compound; space group; case; method; remark; result; measured
NbFr2Br6; Fm-3m; (110) surface, film thickness 15.2 Å; r2SCAN+SOC; -; work function 4.29 eV; -
Al3Ag7; P-1; (001) surface, film thickness 14.0 Å; HSE06; -; theoretical band gap 0.00 eV; -
MnGeS4; C2/m; -; HSE06; -; magnetic moment 0.50 μB per atom; -
PtSnTiSe6; P312; nanosheet, layer count 4; r2SCAN+rVV10; -; cleavage energy 0.28 J/m²; -
HfLa4As5; I4; (100) surface, film thickness 9.4 Å; HSE06; doubtful: it includes the strain energy of another functional's geometry; surface energy 0.92 J/m²; -
Zn3Ag2Au6; C2/m; Mg incorporated on the Ag sublattice (Mg_Ag), substituted fraction x = 1/6; GGA-PBEsol; -; substitution energy -1.08 eV; -
BiNa2KBr6; R3; -; HSE06; -; "theoretical widest gap near the Fermi level 4.523 eV; theoretical gap between filled and empty levels 4.523 eV"; -
Ag6Au2Mn; C2/m; (100) surface, film thickness 11.7 Å; LDA; -; "density of states within about 0.2 eV of the Fermi level 0.379 states/eV per atom; spin polarisation near the Fermi level -21.25 %; largest spin moment on one atom 3.874 μB"; -
Hf3N; R-3c; -; GGA-PBEsol; -; bulk modulus 160 GPa; -
Hf5RuRh4; P4/mmm; (110) surface, 7.0 Å film; r²SCAN; -; work function 4.19 eV; -
orthorhombic ScLaO3; Pnma; -; HSE06; -; "lattice constant a 5.791 Å; lattice constant b 8.085 Å; lattice constant c 5.660 Å"; a = 5.794, b = 8.095, c = 5.678 Å (295 K, on the paper's own axes)
Ti4Ga2Sn3Ge3; Cm; -; MACE-MPA-0 (machine-learned potential); -; "shear modulus (Hill average) 66.13 GPa; Young's modulus (Hill average) 165.0 GPa; highest zone-centre vibration of the computed cell 261.8 cm⁻¹; energy of mixing from Ti2GaGe3 and Ti2GaSn3 in the Amm2 structure 32.70 meV/atom; Poisson's ratio (Hill average) 0.248; longitudinal speed of sound in a polycrystal 5.288 km/s"; -